Calculated properties

When BiGa2Sr2 (Cmmm) (+2% biaxial strain in the (001) plane) is calculated with HSEsol+SOC, the near-Fermi-level density of states (DOS, window half-width ≈ 0.2 eV) is 0.447 states/eV per atom, the elastic strain energy is 5.706 meV atom⁻¹ and the direction-averaged in-plane stress σ_ip (positive for tension) is 1.468 GPa. We ran PBEsol+DMFT on NbK3O8 (I-42m) and found that its largest screened d-shell local moment in the paramagnetic phase is 0.051 μ_B and its maximum instantaneous local moment of a d shell is 1.304 μ_B. When PbSnMgTe3 (Imm2) (+1% biaxial strain in the (100) plane) is calculated with MACE-MPA-0 (machine-learned potential), the atomic volume is 32 A^3/atom. When CrLaCl2F4 (I4/mmm) (-1% biaxial strain in the (001) plane) is calculated with SOGGA11, the maximum atom-resolved spin moment is 2.769 μ_B, the magneto-crystalline anisotropy energy per atom (positive values indicate an easy axis) is 0.003 meV atom⁻¹, the magnetocrystalline anisotropy energy density (positive for an easy axis) is 0.023 MJ/m³ and the μ_orb of the most magnetic element is -0.044 μ_B. When C10H5Cl2NO2 (P-1) (at 3 GPa) is calculated with HSE06+D3 (remark: doubtful), the conduction-band effective mass is 4.80 m₀. We ran HSE06 on BiY2C2 (I4/mmm) and found that its near-Fermi-level density of states (DOS, window half-width ≈ 0.2 eV) is 0.280 states/eV per atom. When SnFe2 (P-3m1) is calculated with PET-OMat-S (machine-learned potential), the second-order elastic constant C44 is 27.14 GPa, the Hill-averaged Poisson ratio is 0.344, the polycrystalline longitudinal sound velocity is 3.879 km/s, the transverse elastic wave velocity in the polycrystal is 1.892 km/s and the Debye temperature Θ_D from the average sound velocity is 260.0 K. We ran MACE-MPA-0 (machine-learned potential) on In2CuS4 (I-4) and found that its second-order elastic constant C44 is 18.45 GPa and its Hill-averaged Poisson ratio is 0.261. When quaternary Heusler CoFeCrGe (F-43m) (-0.8% biaxial strain in the (001) plane) is calculated with GGA-PBEsol, the atomic volume is 11 A^3/atom. When BeCaSbH (P3m1) is calculated with GGA-PBEsol, the second-order elastic constant C13 is 24.81 GPa, the second-order elastic constant C33 is 82.27 GPa, the second-order elastic constant C44 is 40.32 GPa, the Hill-averaged Poisson ratio is 0.194, the polycrystalline longitudinal sound velocity is 5.169 km/s and the transverse elastic wave velocity in the polycrystal is 3.184 km/s. When AlTa (Pm-3m) is calculated with HISS, the atomic volume is 16 A^3/atom. We ran HSE06 on Ca2Cs2PAs (P4mm) and found that its ΔH_f is -0.9 eV/atom. We ran SevenNet-l3i5 (machine-learned potential) on Hf2N (I4_1/amd) and found that its atomic volume is 15 A^3/atom. When C5H5NO3S (P21/c) (at 4 GPa) is calculated with DD-RSH-CAM, the theoretical bandgap is 5.6 eV. When Ti4SnSiC2 (P-6m2) (-1% uniaxial strain along [11-20]) is calculated with r²SCAN, the near-Fermi-level density of states (DOS, window half-width ≈ 0.2 eV) is 0.395 states/eV per atom, the elastic strain energy is 1.134 meV atom⁻¹ and the σ_uniaxial (tensile > 0) is -2.612 GPa. We ran r²SCAN on Mo2Co2Si3Ge (P4mm) and found that its a-axis lattice constant is 2.909 Å, its lattice constant c is 11.80 Å, its theoretical density is 7.760 g cm⁻³ and its mean NN distance is 2.492 Å. We ran GGA-PBEsol on UGe2 (Cmmm) (+3% biaxial strain in the (100) plane) and found that its near-Fermi-level density of states (DOS, window half-width ≈ 0.2 eV) is 1.752 states/eV per atom, its spin polarization around the Fermi energy is 62.62 %, its maximum atom-resolved spin moment is 1.531 μ_B, its elastic strain energy is 14.80 meV atom⁻¹ and its direction-averaged in-plane stress σ_ip (positive for tension) is 3.856 GPa. As measured, unstrained UGe2 (orthorhombic, Cmmm) has an ordered moment of 1.4 μB (for U, quoted from earlier experiment). When Bi2Si3O9 (P63/m) is calculated with r²SCAN, the conduction-band effective mass is 0.85 m₀. When PbFeHf2 (Cmcm) is calculated with MACE-MPA-0 (machine-learned potential), the ΔH_f is 0.0 eV/atom. We ran PBEsol+SOC on Nb2CoAl3 (Cmmm) and found that its magnetization M is 0.1 Bohr magnetons per atom. When NiFe3 (Cmmm) is calculated with GGA-PBEsol, the ΔH_f is 0.0 eV/atom. When Ti6GeSb (Pm-3) is calculated with optB88-vdW, the near-Fermi-level density of states (DOS, window half-width ≈ 0.2 eV) is 1.602 states/eV per atom. We ran r²SCAN on Al3Co2Fe2Si (P4/mmm) (P4/mmm order with 17% unlike pairs) (remark: doubtful) and found that its near-Fermi-level density of states (DOS, window half-width ≈ 0.4 eV) is 0.584 states/eV per atom, its spin polarization around the Fermi energy is -65.73 % and its maximum atom-resolved spin moment is 0.629 μ_B. When YCu2Sn2 (P4/nmm) (+2% biaxial strain in the (001) plane, other dimensions held) is calculated with GGA-PBEsol (remark: doubtful), the near-Fermi-level density of states (DOS, window half-width ≈ 0.2 eV) is 0.329 states/eV per atom. When Al3InAs2P2 (P3m1) is calculated with PET-OMAD-S (machine-learned potential), the atomic volume is 23 A^3/atom. We ran GGA-PBEsol on NbRbCl6 (C2/m) (remark: doubtful: it relaxed to a cell whose proportions differ from the given one's by over 8%; without LO-TO splitting) and found that its maximum zone-center phonon frequency (no LO-TO splitting) is 364 cm-1. When NbGaF8 (Cmmm) is calculated with GGA-PBEsol, the atomic volume is 13 A^3/atom. When CO2 (Fm-3m) is calculated with BEEF-vdW, the theoretical bandgap is 0.0 eV. When Ga2Se3S2 (Cm) is calculated with r2SCAN+rVV10 (remark: doubtful: it includes the strain energy of another functional's geometry), the ΔH_f is -0.4 eV/atom. We ran HSE06 on Bi2Sc2Rb2Se (I4/mmm) and found that its near-Fermi-level density of states (DOS, window half-width ≈ 0.2 eV) is 0.121 states/eV per atom. When pyrite-type SiN2 (-2.4% uniaxial strain along [001]) is calculated with HSE06+BSE, the n at 589 nm including e–h interaction is 2.324. When In7Pb5 (Pmm2) (+2.25% biaxial strain in the (001) plane) is calculated with r²SCAN, the d_max from In to its first coordination shell is 3.719 Å and the out-of-plane strain ε_⊥ for the (001) orientation is -3.453 %.